Computed values

Calculations on the ω-hafnium(30-31) surface with DFT (r2SCAN) yield a surface energy γ of 2.13 J m-2.
With Boltzmann equation in r2SCAN, we obtain for Mg4CdSe5 [I-4] (temperature: 300) a κ_l,avg (300 K, phonon BTE, r2SCAN) of 7.94 W/m·K, a lattice thermal conductivity along the least conductive direction at room temperature (r2SCAN) of 7.30 W/m·K, a κ_ph anisotropy (most conductive over least conductive direction) at room temperature in r2SCAN of 1.13, a r2SCAN average phonon linewidth-to-frequency ratio at room temperature of 0.8 % and a fraction of the phonon thermal conductivity carried by interband tunneling at room temperature (r2SCAN BTE) of 1.18 %.
Calculations on ZrSn2O6 [P42/mnm, tetragonal] with DFT (r2SCAN) yield an E_f of -2.45 eV per atom.
Calculations on AsS2 [P21, monoclinic] with r2SCAN+rVV10 yield a bulk modulus K of 18 GPa.
Calculations on the Rb3Mn2Cl7(001) surface [I4/mmm, tetragonal] with r2SCAN+U+rVV10 yield an IP of 5.72 eV.
Calculations on Zr2AlC MAX phase with DFT (r2SCAN) yield a r2SCAN λ⟨ω²⟩ with spin-orbit correction where applied of 238 meV² and an Allen-Dynes logarithmic average frequency ω_ln (r2SCAN, any SOC correction included) of 18.9 meV.
With DFT (r2SCAN), we obtain for Y3Ir [Pnma] a cell volume per atom of 27.2 Å3/atom.
With a Pourbaix diagram (r2SCAN, with tabulated energies of ions and oxides), we obtain for Ga2Se5 [I4/m, tetragonal] (pH: 7) a Pourbaix decomposition energy at pH 7 and 1.23 V of 3.37 eV per atom, a proportion of atoms other than O and H forming aqueous or gaseous species at 1.23 V and pH 7 of 71 % and a volume ratio of oxygen-containing solid products to the parent phase at pH 7 and 1.23 V of 0.3.
Calculations on Sc2O [Fd-3m, cubic] with Meep, on r2SCAN yield a wire-grid polarisation extinction ratio for 193 nm light of 9.4 dB and a wire grid polarizer transmission (193 nm) of 22 %.
Calculations on MgCd2Te3 [Cc, monoclinic] with hybrid DFT (HSE06) yield a calculated VBM–CBM gap of 2.15 eV.
Calculations on ordered Hf0.875Ti0.125O2 [P1, triclinic] with r2SCANh, of the electrons alone, at long wavelengths yield a birefringence of 0.058 and a RI of 2.165.
With hybrid DFT (HSE06), we obtain for La4PtTe3 [Cmmm, orthorhombic] (remark: without scattering by electrons; metallic, and in good metals electrons carry most of the heat; the lattice part leaves out scattering by electrons, so may be too high) a κ_lat (a axis, 300 K, HSE06 BTE) of 3.46 W/m·K, a b-axis lattice thermal conductivity at room temperature (HSE06, phonon BTE) of 2.99 W/m·K, a phonon thermal conductivity along c at room temperature from Boltzmann transport calculations with the HSE06 hybrid functional of 4.37 W/m·K, an average isotopically pure lattice thermal conductivity at room temperature (BTE, HSE06) of 3.65 W/m·K and a lattice contribution to the thermal conductivity at room temperature, maximum over all directions (Boltzmann transport, HSE06) of 4.37 W/m·K.
With hybrid DFT (HSE06), we obtain for tetragonal copper(I) sulfide a calculated VBM–CBM gap of 1.74 eV. Experiment gives Cu2S (chalcocite, P21/c) a band gap of 1.2 eV (direct).
With DFT (r2SCAN), we obtain for Zr2Te3 [C2/m, monoclinic] an energy width of the hyperbolic regime of 0.00 eV, a metric chroma (C*) of 7, a lightness index L* of 62, an a* of 7, a b* (yellowness/blueness) of 2 and a minimum principal-axis plasma energy ħω_p,min of 2.59 eV.
With DFT (r2SCAN), we obtain for the TiMoTc2(111) surface [Fm-3m, cubic] a surface energy γ of 3.24 J m-2.
Calculations on the Ba3Sn5(100) surface [Cmcm, orthorhombic] with DFT (r2SCAN) yield a surface energy γ of 0.55 J m-2.